First-principles data

Formula, Symmetry, Case, Theory, Remark, Result, measured
W3Ag intermetallic, #10, -, GGA-PBE, -, minimum distance from W to its nearest neighbors 2.597 Å; longest center-to-vertex distance in the W coordination polyhedron 3.369 Å, -
Ag2Cu3NiSn2 intermetallic, #6, -, PET-OMat-S (machine-learned potential), without LO-TO splitting, top zone-centre optical mode 195 cm⁻¹, -
BaSrZr2O6, Fm-3m, on the lattice of BaSrTi2O6, GGA-PBEsol, -, mean nearest-neighbour (NN) spacing 2.131 Å; average distance from the Zr site to its 6 nearest neighbors 1.968 Å, -
A-type Y2O3, #164, -, GW (G₀W₀@PBE), -, calculated energy band gap 5.77 eV, Y2O3 (Ia-3): band gap = 5.6 eV (approximate value)
Al4Se3S, #156, -, r2SCAN+D3(BJ), -, average volume per atom 24.0 A^3/atom, -
IrPdGe, P63/mmc, -, GGA-PBEsol, -, average volume per atom 14.3 A^3/atom, -
Ge8Si7C, #8, -1.6% [001] uniaxial strain, DFT-LDA, -, average volume per atom 19.3 A^3/atom, -
Ge8SSe7, Pm, +1.2% biaxial strain in the (001) plane, DFT-LDA, -, average volume per atom 21.5 A^3/atom, -
PbSiCSn, Pmm2, on the lattice of GeSiCSn, GGA-PBEsol, -, mean nearest-neighbour (NN) spacing 2.092 Å; average distance from the Pb site to its 4 nearest neighbors 2.652 Å, -
monoclinic Li2CO3, -, ε_biax = +0.8% in the (001) plane, HSE06@PBE, -, calculated energy band gap 7.20 eV, "unstrained Li2CO3 (C2/c): optical gap = 7.5 eV (roughly, between 7.1 and 7.6 eV by the onset's assumed shape, at 295 K, by reflection electron energy loss spectroscopy)"
sodium tantalum niobium oxide Na2TaNbO6, #123, -, GGA-PBEsol, -, a 3.946 Å; length of lattice vector c 7.892 Å; crystal density 5.620 g/cm3; mean nearest-neighbour (NN) spacing 2.132 Å; minimum distance from Nb to its nearest neighbors 1.969 Å; longest center-to-vertex distance in the Nb coordination polyhedron 1.973 Å, -
tungsten molybdenum sulfide WMo3S8, #25, pressure: 4.5 GPa, GFN1-xTB (tight binding), -, average volume per atom 16.4 A^3/atom, -
barium lead tin oxide BaPbSn2O6, #123, -, TPSS, doubtful, hole effective mass (harmonic mean over directions) 1.408 m₀, -
barium scandium hafnium oxide BaSc2HfO6, #123, lattice fixed to that of BaAl2HfO6, GGA-PBEsol, -, calculated direct band gap 1.387 eV, -
AlB3N4, #187, -, DFT-LDA, -, calculated direct band gap 2.325 eV, -
Sb2SeTe2, -, "sheet, -0.75% uniaxial strain along a shortest lattice vector", WC, doubtful, hole effective mass (harmonic mean over directions) 0.570 m₀, -
tetragonal BiOI, P4/nmm, -, HSE06@PBE, -, calculated energy band gap 2.34 eV, "band gap = 1.9 eV (tetragonal, powder, UV-vis diffuse reflectance)"
Nb4AsP3, #5, ε_biax = -1% in the (001) plane, DFT-LDA, -, a 4.671 Å; unit cell dimension b 11.20 Å; length of lattice vector c 4.738 Å; crystal density 7.230 g/cm3; mean nearest-neighbour (NN) spacing 2.496 Å; minimum distance from Nb to its nearest neighbors 2.486 Å, -
wurtzite InSb, -, -, GGA-PBE, doubtful, Hill shear modulus 17.94 GPa; Hill-averaged Young's modulus 46.27 GPa; C11 61.99 GPa; C12 28.81 GPa; C13 18.28 GPa; C33 75.36 GPa, "InSb (zincblende, F-43m): shear modulus = 24.2 GPa (isotropic polycrystal average), Young's modulus = 61.9 GPa (isotropic polycrystal average)"
HfTa intermetallic, #166, lattice fixed to that of TiTa, DFT-LDA, -, density of states within about 0.2 eV of the Fermi energy 1.216 states/eV per atom; Fermi velocity averaged over the Fermi surface 5.787 10⁵ m/s, -
Zr5AsPTe4, #160, "under biaxial strain of +2% in the (0001) plane, other dimensions fixed", optB88-vdW, -, density of states within about 0.4 eV of the Fermi energy 0.368 states/eV per atom, -
geikielite (MgTiO3), -, -3% [11-20] uniaxial strain, GGA-PBEsol, -, average volume per atom 10.1 A^3/atom, unstrained MgTiO3 (R-3): volume = 10.25 Å³/atom (diffraction)
wurtzite MgO, P63mc, +3.38% shear strain between [1-100] and [11-20], PET-OMAD-S (machine-learned potential), without LO-TO splitting, top zone-centre optical mode 525 cm⁻¹, "unstrained MgO (rocksalt, Fm-3m): highest zone-centre phonon = 396 cm⁻¹ (single crystal, 300 K, infrared spectroscopic ellipsometry)"
scandium gold iron oxide ScAu2FeO4, #12, -, vdW-DF-cx, -, total magnetic moment per atom 0.00 μB/atom, -